First-principles data

HSE06@PBE predicts that potassium hexabromoselenate(IV) (Fm-3m) has a calculated min. direct gap of 3.004 eV.
PET-OMAD-S (machine-learned potential) gives palladium (Fm-3m) (ε_biax = -2% in the (001) plane) a volume of 14.5 Å³ per atom. Experiment gives unstrained Pd (Fm-3m) a volume of 14.75 Å³/atom (diffraction).
HSE06@PBE gives CdO3Zn2 (Cm) (uniaxial [010] strain of +1%) a calculated min. direct gap of 1.755 eV.
DFT (PBE) gives CrGe2Si2W (Amm2) (+2% biaxial strain parallel to (100), zero out-of-plane strain) (remark: doubtful) a mean density of states in a window of roughly ±0.2 eV centred on EF of 0.213 states/eV per atom.
LDA+SOC gives MoSSe (P63mc) a calculated E_gap of 0.63 eV. Measurements on MoSSe (P3m1) find a band gap of 1.96 eV (film, 1 layer, 13 K, scanning tunnelling spectroscopy).
DFT (PBEsol) gives RuSn2 (I4/mcm) (at 5 GPa) a mean density of states in a window of roughly ±0.2 eV centred on EF of 0.627 states/eV per atom.
WC predicts that lanthanum cobaltate (Imma) has a total magnetic moment per atom of 0.24 Bohr magnetons per atom. Experimentally, LaCoO3 (phase not stated) has a saturation moment per atom of 0.14 μB (film, 10 K, epitaxially strained on LSAT(111)).
rigid-ion Morse (force field) predicts that Mg4O7Zn3 (R-3m) (remark: without LO-TO splitting) has an ω_max(Γ) of 722 cm-1.
DFT (PBE) predicts that AlNbO8TaY (P2) has a calculated min. direct gap of 3.518 eV.
RPBE+D3 predicts that lithium iodide (P63/mmc) has a CBM effective mass of 0.30 m_e.
SevenNet-l3i5 (machine-learned potential) predicts that ScAl3O6 (R-3) has a lowest optical phonon frequency at Γ (imaginary shown as negative) of 166.8 cm-1.
GW (G₀W₀@PBE) gives boehmite (AlHO2) (Cmc21) a calculated E_gap of 8.11 eV.
DFT (PBE) predicts that GeNi4Si3 (Pm) (+2.4% biaxial strain parallel to (010), zero out-of-plane strain) has an average distance from each atom to its closest neighbor of 2.331 Å, a shortest Ni–neighbor distance in the first coordination shell of 2.305 Å and a longest Ni–X distance (X = first-shell neighbor) of 2.859 Å.
SevenNet-l3i5+D3(BJ) (machine-learned potential) gives KLiTa2O6 (R3) a lowest optical phonon frequency at Γ (imaginary shown as negative) of 57.47 cm-1.
DFT (PBE) predicts that alpha-sodium aluminum dioxide (uniaxial [1-100] strain of +1%, laterally clamped) (remark: doubtful) has a direction-averaged hole mass mh (harmonic mean) of 2.327 m_e.
DFT (PBE) gives O4SiSn (F-43m) an E_form of -1.97 eV/atom.